DFT results

YAlGe [Cmcm, no. 63] | MACE-MPA-0 (machine-learned potential) | volume: 20.4 Å³/atom [experimental value: volume 20.31 Å³/atom (diffraction)]
HfWO5 [I4mm, no. 107] | PBEsol | volume: 19.2 Å³/atom
CoCu [P-6m2, no. 187], -1% uniaxial strain along [11-20] | PBEsol | volume: 10.9 Å³/atom
Al3P2As [P3m1, no. 156] | GFN1-xTB (tight binding) | volume: 21.5 Å³/atom
Sc2InGaN4 [Cmmm] | WC | volume: 11.2 Å³/atom
alpha-cristobalite SiO2 [P41212], +1.2% biaxial strain in the (001) plane | PET-MAD-S 1.6+D3(BJ) (machine-learned potential) | volume: 14.1 Å³/atom [experimental value: unstrained SiO2 (P41212): volume 14.27 Å³/atom (diffraction)]
tetragonal CuMnAs [P4/nmm] | MACE-MPA-0 (machine-learned potential) | volume: 14.7 Å³/atom
Ni2CoInSb [P3m1] | WC | volume: 15.3 Å³/atom
Ga2AlN3 [P3m1, no. 156] | PET-MAD-S 1.6 (machine-learned potential) | volume: 11.1 Å³/atom
α-GaAsO4 [P3121, no. 152], -1% biaxial strain in the (0001) plane | SevenNet-l3i5 (machine-learned potential) | volume: 14.4 Å³/atom [experimental value: unstrained GaAsO4 (P3121): volume 13.61 Å³/atom (173 K, diffraction)]
Sr2AgCrO4 [P4/mmm, no. 123] | PBE (remark: not the ground state) | volume: 14.9 Å³/atom
Be2MgZn2O5 [Cm], +3% biaxial strain in the (001) plane | CHGNet 0.3.0 (machine-learned potential) | volume: 10.0 Å³/atom